First-principles data

kermesite (Sb2OS2) (P-1) by r2SCAN+D4 -> magnetic moment 0.0 μB per atom
SrPd (Cmcm) by r2SCAN meta-GGA -> share of sunlight that a flat surface absorbs 49 %, plasmonic quality −ε1/ε2 at 633 nm 0.10, reflectance at 633 nm 46 %, transmittance of daylight through a film 10 nm thick 39 %, contrast of the reflectance between polarisations at 633 nm 17 points, ratio of the second-greatest to the greatest of the three principal plasma energies 0.81
tantalum rhenium carbide (Ta4ReC5) (R3m, #160) by r2SCAN meta-GGA -> magnetic moment 0.0 μB per atom
Pa14Ni8Cu42Al (P-6) by r2SCAN meta-GGA -> volume 15 Å³ per atom
AgLiO8S2 (P21/c, #14) by r2SCAN meta-GGA -> electronic permittivity 4.60, lowest optical vibration at Γ -140 cm⁻¹, highest vibration at Γ, with the longitudinal shift 1317 cm⁻¹
BeClN3 (Pnma, #62) by r2SCAN, of the electrons alone, at long wavelengths -> birefringence 0.314, refractive index 1.670
SiO2 (silicon dioxide) (I-42d, #122) by r2SCAN+rVV10 -> volume 14 Å³ per atom; vs experiment: SiO2 (P3221): volume 12.55 Å³/atom (diffraction)
InBi (P4/nmm) by rev-vdW-DF2 -> formation energy 0.0 eV per atom
cesium thallium vanadium oxide (Cs2Tl2V2O7) (P3m1, #156) by r2SCAN meta-GGA -> formation energy -2.2 eV per atom
cesium tin oxide (Cs2Sn2O3) (R-3m, #166) by r2SCAN+rVV10 -> volume 25 Å³ per atom; vs experiment: Cs2Sn2O3 (Pnma): volume 26.63 Å³/atom (diffraction)
rubidium hafnium oxide (Rb2Hf3O7) (P2/m, #10) by r2SCAN+rVV10 -> formation energy -3.3 eV per atom
FMoO3Rb (P2, #3) by HSE06 hybrid DFT -> computed least direct gap 4.89 eV
Cs2NaLaBr6 (cesium sodium lanthanum bromide) (I4/m, #87) by r2SCAN+rVV10 -> density 4.04 g/cm³, energy above competing phases 17 meV/atom, cohesive energy 3.69 eV/atom; vs experiment: Cs2NaLaBr6 (elpasolite): density 3.93 g/cm³ (single crystal, Ce-doped)
Ru2BeAl (Fm-3m) by DFT (PBE) -> volume 12 Å³ per atom
Cu2Mg2Se3 (R-3m) by HSE06+D3 -> computed band gap 2.1 eV
CsN3 (cesium azide) (C2/m, #12) by r2SCAN meta-GGA -> density 3.43 g/cm³, cohesive energy 3.93 eV/atom; vs experiment: CsN3 (I4/mcm): density 3.5 g/cm³ (approximate)